DFT-LDA run on In11Ti5 in P4mm, No. 99 finished: density of states within about 0.4 eV of the Fermi level = 0.600 states/eV per atom
DFT (PBEsol) run on Fe7PdPt6 in P4/mmm, No. 123, Ru on the Fe site (site 1 of 4), with 7.14% ruthenium finished: density of states within about 0.4 eV of the Fermi level = 0.804 states/eV per atom, spin polarisation near the Fermi level = -27.57 %, net spin moment of the cell = 42.21 μB, largest spin moment on one atom = 2.989 μB
hybrid DFT (HSE06) run on Ba3Hf2O9V in P-3m1, No. 164, neutral native vanadium interstitial, 30-atom supercell (remark: doubtful) finished: density of states within about 0.4 eV of the Fermi level = 0.006 states/eV per atom
hybrid DFT (HSE06) run on MoPt2Si3 in Pmc21, No. 26, neutral Pt antisite on the Si site (next to 2 Mo, 4 Pt and 2 Si), 24-atom supercell finished: density of states within about 0.4 eV of the Fermi level = 0.283 states/eV per atom
DFT (r2SCAN) run on InPd6Sb in P-6m2, No. 187, Zn on the In site, substituted fraction x = 1/6 finished: density of states within about 0.4 eV of the Fermi level = 0.425 states/eV per atom
rMS-RPBEl run on D03 Fe3Ga finished: density of states within about 0.4 eV of the Fermi level = 0.868 states/eV per atom, spin polarisation near the Fermi level = -51.96 %, largest spin moment on one atom = 2.448 μB [lab value: ordered moment 1.7 μB (for Fe)]
HSE12s run on AgAu2Pd4 in P1, No. 1, neutral interstitial H, 28-atom supercell finished: density of states within about 0.4 eV of the Fermi level = 0.496 states/eV per atom
HISS run on ordered AlAs0.5Sb0.5 in Cm, No. 8, Te on the Sb site (site 2 of 3), substituted fraction x = 1/8 (remark: doubtful) finished: density of states within about 0.4 eV of the Fermi level = 0.182 states/eV per atom
DFT (r2SCAN) run on Ca2Ir4P3Zn in P-4m2, No. 115 finished: density of states within about 0.4 eV of the Fermi level = 0.369 states/eV per atom
DFT (PBEsol) run on AlPdRhZr in I-4m2, No. 119 (remark: doubtful: the average over energy may be far from the value at the Fermi level itself, and can even change the other way) finished: density of states within about 0.4 eV of the Fermi level = 0.555 states/eV per atom
hybrid DFT (HSE06) run on Ti2RuRh in Fm-3m, neutral H interstitial, 32-atom cell finished: density of states within about 0.4 eV of the Fermi level = 0.583 states/eV per atom
hybrid DFT (HSE06) run on GaPd2SrZn in I-4m2, No. 119, neutral vacant Zn site, 25-atom supercell finished: density of states within about 0.4 eV of the Fermi level = 0.365 states/eV per atom
DFT (r2SCAN) run on B20 AlPd, Sn on the Al site, substituted fraction x = 1/16 finished: density of states within about 0.4 eV of the Fermi level = 0.214 states/eV per atom
DFT-LDA run on Ti5Si3 in P63/mcm, Nb substituting for Ti (15-fold site), 5% Nb finished: density of states within about 0.4 eV of the Fermi level = 0.754 states/eV per atom
DFT (PBEsol) run on Ge5TeY8 in I-4, No. 82, Ni on the Ge site (site 1 of 2), substituted fraction x = 1/10 finished: density of states within about 0.4 eV of the Fermi level = 0.628 states/eV per atom
TPSS run on B2 TiRu in Pm-3m, Nb substituting for Ru, 25% Nb finished: density of states within about 0.4 eV of the Fermi level = 0.863 states/eV per atom
GFN1-xTB (tight binding) run on Chevrel-phase Mo6S8Y, neutral vacant S site (next to 3 Mo and 1 Y), 30-atom supercell finished: density of states within about 0.4 eV of the Fermi level = 0.702 states/eV per atom
r2SCAN+D3(BJ) run on Ta5Ti5W2 in C2/m, No. 12 finished: density of states within about 0.4 eV of the Fermi level = 1.260 states/eV per atom
DFT (PBEsol) run on ordered Sn0.125Ge0.875 in C2/m, No. 12, neutral vacant Ge site (site 5 of 5), 32-atom supercell (remark: doubtful: a label or description may not fit the structure that was computed) finished: density of states within about 0.4 eV of the Fermi level = 0.196 states/eV per atom
MS1 run on MoN in P31c, No. 159, Zn on the Mo site (site 1 of 2), substituted fraction x = 1/24 finished: density of states within about 0.4 eV of the Fermi level = 0.367 states/eV per atom
DFT (PBEsol) run on Al2Np in Fd-3m, No. 227 finished: density of states within about 0.4 eV of the Fermi level = 1.915 states/eV per atom, spin polarisation near the Fermi level = 69.17 %, largest spin moment on one atom = 3.677 μB [lab value: ordered moment 1.6 μB (MgCu2 type, for Np)]
DFT (PBEsol) run on Cu3Pt in Pm-3m, No. 221, Mo on the Cu site, substituted fraction x = 1/24 finished: density of states within about 0.4 eV of the Fermi level = 0.406 states/eV per atom
r2SCAN+SOC run on Bi2HgSn in Fm-3m, No. 225 finished: density of states within about 0.4 eV of the Fermi level = 0.627 states/eV per atom
DFT (r2SCAN) run on Nb in Im-3m finished: density of states within about 0.4 eV of the Fermi level = 1.418 states/eV per atom
hybrid DFT (HSE06) run on La2PtRhZn4 in Amm2, No. 38 finished: density of states within about 0.4 eV of the Fermi level = 0.389 states/eV per atom
DFT (PBEsol) run on fluorite-type PtSn2, Cu on the Pt site, with 12.5% copper finished: density of states within about 0.4 eV of the Fermi level = 0.370 states/eV per atom
MS-PBEl run on C3MoY3 in Cmcm, No. 63, neutral Y antisite on the Mo site, 28-atom supercell finished: density of states within about 0.4 eV of the Fermi level = 0.356 states/eV per atom
hybrid DFT (HSE06) run on Ir6ScSi4 in P-6m2, No. 187, neutral vacant Ir site (11-fold site), 33-atom supercell finished: density of states within about 0.4 eV of the Fermi level = 0.229 states/eV per atom
DFT (PBEsol) run on YNbSe4 in C2/c finished: density of states within about 0.4 eV of the Fermi level = 0.183 states/eV per atom
DFT (r2SCAN) run on InRu3V2 in P4/mmm, No. 123, neutral vacant Ru site (4-fold site), 24-atom supercell finished: density of states within about 0.4 eV of the Fermi level = 0.793 states/eV per atom
DFT (PBEsol) run on MoNb2Si2Ti3 in C2, No. 5 finished: density of states within about 0.4 eV of the Fermi level = 1.147 states/eV per atom, energy of mixing from Nb5MoSi2 and Ti5MoSi2 in the P-4m2 structure = -3.643 meV/atom
DFT (PBEsol) run on AgCu2Zn4 in C2/m, No. 12 finished: density of states within about 0.4 eV of the Fermi level = 0.240 states/eV per atom